Computed values

- CoZrScSi (space group Amm2, orthorhombic): r²SCAN maximum local moment m_max 1.29 μ_B, μ_0M_s 0.00 T, absolute value of the spin polarization at E_F 0.0 %, min(E_non-FM) − E_FM -68 meV per magnetic atom
- AlCrP2 (space group I-42d, tetragonal): GGA-PBE maximum local moment m_max 2.60 μ_B, μ_0M_s 0.43 T, absolute value of the spin polarization at E_F 98 %, min(E_non-FM) − E_FM 70 meV per magnetic atom
- InEu2KSe4 (space group Cmmm, orthorhombic): r2SCAN+rVV10 (remark: the magnetic order is undecided) maximum local moment m_max 6.79 μ_B, μ_0M_s 0.72 T, absolute value of the spin polarization at E_F 84 %, min(E_non-FM) − E_FM 1 meV per magnetic atom
- ReWO4 (space group P21, monoclinic): r²SCAN maximum local moment m_max 0.36 μ_B, μ_0M_s 0.00 T, absolute value of the spin polarization at E_F 0.0 %, min(E_non-FM) − E_FM -24.3 meV per magnetic atom
- FeMgY2O6 (space group P21/c, monoclinic): r2SCAN+U maximum local moment m_max 3.33 μ_B, μ_0M_s 0.00 T, min(E_non-FM) − E_FM -5 meV per magnetic atom
- CrAsTe3 (space group P21/m, monoclinic): r2SCAN+rVV10 maximum local moment m_max 3.22 μ_B, μ_0M_s 0.00 T, min(E_non-FM) − E_FM -1 meV per magnetic atom
- Ni4CeB (space group P6/mmm, hexagonal): r²SCAN maximum local moment m_max 0.36 μ_B, μ_0M_s 0.00 T, absolute value of the spin polarization at E_F 0.0 %, min(E_non-FM) − E_FM -2 meV per magnetic atom
- Mn2PrAs3O12 (space group P3, trigonal): r²SCAN (remark: 4f moments left out; the magnetic order is undecided) maximum local moment m_max 4.14 μ_B, μ_0M_s 0.12 T, min(E_non-FM) − E_FM -24 meV per magnetic atom
- UPS (space group P4/nmm, tetragonal): r2SCAN+rVV10 (remark: the magnetic order is undecided) maximum local moment m_max 2.21 μ_B, μ_0M_s 0.50 T, absolute value of the spin polarization at E_F 64 %, min(E_non-FM) − E_FM 1 meV per magnetic atom [observed: ordered moment 1.6 μB (ZrSiS type, for U), saturation moment per atom 0.3467 μB (5 K, spontaneous moment from easy-axis magnetisation)]
- U2AsS (space group R-3m, rhombohedral): r²SCAN maximum local moment m_max 2.33 μ_B, μ_0M_s 0.67 T, absolute value of the spin polarization at E_F 18 %, min(E_non-FM) − E_FM 29 meV per magnetic atom
- AgCo3N (space group Pm-3m, cubic): r²SCAN maximum local moment m_max 1.63 μ_B, μ_0M_s 1.06 T, absolute value of the spin polarization at E_F 64 %, min(E_non-FM) − E_FM 78 meV per magnetic atom
- FeCs2Cl6 (space group Fm-3m, cubic): r2SCAN+U+rVV10 maximum local moment m_max 3.79 μ_B, μ_0M_s 0.18 T, absolute value of the spin polarization at E_F 100 %, min(E_non-FM) − E_FM 37 meV per magnetic atom
- KMnVO4 (space group P-3): r2SCAN+U maximum local moment m_max 3.97 μ_B, μ_0M_s 0.00 T, min(E_non-FM) − E_FM -7.7 meV per magnetic atom
- LiCrC2N4 (space group Pnnm, orthorhombic): GGA-PBE maximum local moment m_max 2.38 μ_B, μ_0M_s 0.00 T, min(E_non-FM) − E_FM -6 meV per magnetic atom
- FeCoTeO6 (space group P42nm, tetragonal): r2SCAN+U maximum local moment m_max 3.99 μ_B, μ_0M_s 0.12 T, min(E_non-FM) − E_FM -95 meV per magnetic atom
- CuMgO2 (space group Cmme): r²SCAN maximum local moment m_max 0.55 μ_B, μ_0M_s 0.00 T, min(E_non-FM) − E_FM -99 meV per magnetic atom
- AlEuO2F (space group P4/mmm, tetragonal): r²SCAN maximum local moment m_max 6.83 μ_B, μ_0M_s 1.49 T, min(E_non-FM) − E_FM 7 meV per magnetic atom
- CrMnLi4O6 (space group C2, monoclinic): r2SCAN+U (remark: the magnetic order is undecided) maximum local moment m_max 2.61 μ_B, μ_0M_s 0.00 T, min(E_non-FM) − E_FM 0.0 meV per magnetic atom
- Co3HoB2 (space group P6/mmm, hexagonal): r²SCAN (remark: 4f moments left out) maximum local moment m_max 0.60 μ_B, μ_0M_s 0.00 T, absolute value of the spin polarization at E_F 0.0 %, min(E_non-FM) − E_FM -15 meV per magnetic atom [observed: saturation moment per atom 1.627 μB (magnetization at 4.2 K up to 7 T); Co3HoB2 (phase not stated): ordered moment 5.08 μB (for Ho, 4.5 K, neutron diffraction)]
- Eu2PO4Cl (space group R3m, rhombohedral): r2SCAN+rVV10 maximum local moment m_max 6.77 μ_B, μ_0M_s 1.31 T, min(E_non-FM) − E_FM 5 meV per magnetic atom
- Co6Mn3Ge2Si (space group Immm, orthorhombic): r²SCAN maximum local moment m_max 3.16 μ_B, μ_0M_s 1.29 T, absolute value of the spin polarization at E_F 92 %, min(E_non-FM) − E_FM 119 meV per magnetic atom
- AlNiCo (space group P-3m1, trigonal): r²SCAN maximum local moment m_max 2.03 μ_B, μ_0M_s 0.00 T, absolute value of the spin polarization at E_F 0.0 %
- LaEuHf3N5 (space group R3m): r²SCAN (remark: the magnetic order is undecided) maximum local moment m_max 6.54 μ_B, μ_0M_s 0.59 T, absolute value of the spin polarization at E_F 27 %, min(E_non-FM) − E_FM 3 meV per magnetic atom
- SrEuSe2 (space group I41/amd): r²SCAN maximum local moment m_max 6.86 μ_B, μ_0M_s 0.68 T, absolute value of the spin polarization at E_F 100 %, min(E_non-FM) − E_FM 4 meV per magnetic atom